{"formula": "TiSe2", "sg": "R-3m", "case": "sheet, 2 layers", "xc": "optB88-vdW", "cleaving energy [J/m²]": 0.33}
{"formula": "Pd₇Au intermetallic", "sg": "Fm3̄m", "case": "substitutional Co on the Pd site (next to 2 Au and 10 Pd), 3.57% Co-doped", "xc": "DFT-PBEsol", "electronic density of states near the Fermi level (within about 0.4 eV) [states/eV per atom]": 1.464, "electron spin polarization in an energy window around E_F [%]": -17.34, "net spin magnetisation per cell [μ_B]": 9.017, "maximum local spin moment [μ_B]": 2.253}
{"formula": "Zr₃TiSe₈ (zirconium titanium selenide)", "sg": "R3̄m", "xc": "DFT (LDA)", "computed bandgap [eV]": 0.00}
{"formula": "TaMn2Ge", "sg": "Fm-3m", "case": "(110) surface, 6.2 Å film", "xc": "DFT-HSE06", "remark": "doubtful: it includes the strain energy of another functional's geometry", "surface energy σ [J/m²]": 1.36}
{"formula": "ScInAlN₃ (scandium indium aluminum nitride)", "sg": "C2/c", "case": "(010) face, thickness t = 4.7 Å", "xc": "PET-OMat-S (machine-learned potential)", "surface energy σ [J/m²]": 1.90}
{"formula": "NbV₃O₁₀ (niobium vanadium oxide)", "sg": "Pm", "xc": "rev-vdW-DF2", "mean atomic volume [Å3/atom]": 11.8}
{"formula": "KRh₂As₂ (potassium rhodium arsenide)", "sg": "I4/mmm", "case": "(100) face, thickness t = 7.9 Å", "xc": "DFT-HSE06", "remark": "doubtful: it includes the strain energy of another functional's geometry", "surface energy σ [J/m²]": 0.97}
{"formula": "YbAgBi", "sg": "P63mc", "case": "As substituting for Bi, 1 in 12", "xc": "MS-PBEl", "remark": "doubtful", "electronic density of states near the Fermi level (within about 0.4 eV) [states/eV per atom]": 0.104}
{"formula": "ScIn2Al2N5", "sg": "Cm", "xc": "DFT-HSE06", "computed largest eigenvalue gap in the neighborhood of the Fermi level [eV]": 3.145, "computed energy gap between occupied and unoccupied states [eV]": 3.145}
{"formula": "S₃Sb₄Te₃", "sg": "P2/m", "case": "two-dimensional structure, 2-layer stack", "xc": "HSE06+D3(BJ)", "remark": "doubtful: the cells may differ in a second way, such as a distortion that only some of them made, so their differences needn't come from the stated change", "computed lowest direct bandgap [eV]": 0.596}
{"formula": "CoIn₂ intermetallic", "sg": "Fddd", "case": "(010) face, thickness t = 7.0 Å", "xc": "DFT-r2SCAN", "computed bandgap [eV]": 0.00}
{"formula": "LaNiRuGe2", "sg": "I-4m2", "case": "(100) surface, 6.1 Å film", "xc": "SOGGA", "electronic density of states near the Fermi level (within about 0.2 eV) [states/eV per atom]": 0.547}
{"formula": "CdHgZn₂Se₄ (cadmium mercury zinc selenide)", "sg": "Pm", "xc": "GAM", "formation energy from the elements [eV/atom]": -0.39}
{"formula": "AlAs₃Ga₃N", "sg": "Pmm2", "xc": "DFT-r2SCAN", "mean atomic volume [Å3/atom]": 19.1}
{"formula": "Ni2AgSn4", "sg": "R-3m", "xc": "DFT-HSE06", "electronic density of states near the Fermi level (within about 0.4 eV) [states/eV per atom]": 0.287}
{"formula": "Zn₃Mo₂O₉ (zinc molybdenum oxide)", "sg": "P2₁/m", "xc": "vdW-DF2", "remark": "doubtful: it includes the strain energy of another functional's geometry", "formation energy from the elements [eV/atom]": -2.06}
{"formula": "Ba2HgS3", "sg": "Pnma", "case": "P substituting for S (site 3 of 3), 8.33% P", "xc": "PBEsol+D3", "net spin magnetisation per cell [μ_B]": 1, "maximum local spin moment [μ_B]": 0.258}
{"formula": "ScAu intermetallic", "sg": "Pm3̄m", "case": "substitutional Y on the Sc site, 1 in every 16 substituted", "xc": "r²SCAN+SOC", "electronic density of states near the Fermi level (within about 0.4 eV) [states/eV per atom]": 0.697}
{"formula": "BaRh₆Si₄ (barium rhodium silicide)", "sg": "P6̄m2", "case": "substitutional Sn on the Si site (9-fold site), 25% Sn-doped", "xc": "PBEsol+DMFT", "long-time d-shell moment in the paramagnet (maximum over sites) [μ_B]": 0.046, "maximum equal-time d-shell moment [μ_B]": 1.165}
{"formula": "cubic antiperovskite Ba₃NSn", "case": "substitutional Ge on the Sn site, 1 in every 8 substituted", "xc": "SevenNet-0 (machine-learned potential)", "ΔE_sub [eV]": 0.72}
{"formula": "Cd₃SSe₃Zn", "sg": "P3m1", "case": "substitutional As on the Se site (site 2 of 3), 1 in every 12 substituted", "xc": "DFT-PBEsol", "remark": "doubtful: the moment doesn't fit the electron count, so bands are partly filled on this k-mesh", "computed energy gap between occupied and unoccupied states [eV]": 0.000}
{"formula": "CdSn4Se5", "sg": "I4/mmm", "case": "(110) surface, 11.8 Å film", "xc": "SCAN+rVV10", "conduction band minimum below the vacuum level [eV]": 3.68}
{"formula": "CaHgBr2", "sg": "R-3m", "case": "(11-20) surface, 18.7 Å film", "xc": "DFT-HSE06", "remark": "doubtful: the result may owe much to the strain of another method's geometry", "ionization potential [eV]": 4.37}
{"formula": "Au10ZnAgSb2", "sg": "I4/mmm", "xc": "DFT-PBEsol", "mean atomic volume [Å3/atom]": 18.9}
{"formula": "V₅Ga₃ intermetallic", "sg": "I4̄m2", "case": "(100) face, thickness t = 7.3 Å", "xc": "r²SCAN+SOC", "E_vac − E_F [eV]": 4.44}
{"formula": "YZnPS", "case": "sheet", "xc": "DFT-HSE06", "ionization potential [eV]": 6.70}
{"formula": "Ga₆NP₅", "sg": "P3m1", "case": "neutral Ga vacancy (site 2 of 6), 48-atom supercell", "xc": "DFT-r2SCAN", "mean outward displacement of first-shell atoms from the defect site [Å]": -0.143, "largest displacement magnitude among host-lattice atoms [Å]": 0.159}
{"formula": "D019 Ti3Sn", "sg": "P63/mmc", "case": "Pb substituting for Sn, 1 in 6", "xc": "r²SCAN-L", "electronic density of states near the Fermi level (within about 0.4 eV) [states/eV per atom]": 1.223}
{"formula": "CGe₃Sn₂", "sg": "Cm", "case": "substitutional Al on the Ge site (next to 1 Ge and 3 Sn), 1 in every 18 substituted", "xc": "r²SCAN+SOC", "electronic density of states near the Fermi level (within about 0.4 eV) [states/eV per atom]": 0.090}
{"formula": "Co₂Pd₂Ni intermetallic", "sg": "I4mm", "case": "(110) face, thickness t = 3.7 Å", "xc": "HSEsol", "magnetic moment per atom [μB per atom]": 1.12}
{"formula": "AgNCO", "sg": "Cmcm", "case": "Cr substituting for Ag, 1 in 8", "experiment": "undoped AgNCO (Cmcm): optical gap 4.0 eV (optical)", "xc": "M05-2X", "remark": "doubtful", "computed largest eigenvalue gap in the neighborhood of the Fermi level [eV]": 2.284, "computed energy gap between occupied and unoccupied states [eV]": 2.284}
{"formula": "CdCsO₄TiTl", "sg": "I4̄", "xc": "MACE-MPA-0 (machine-learned potential)", "mean atomic volume [Å3/atom]": 20.2}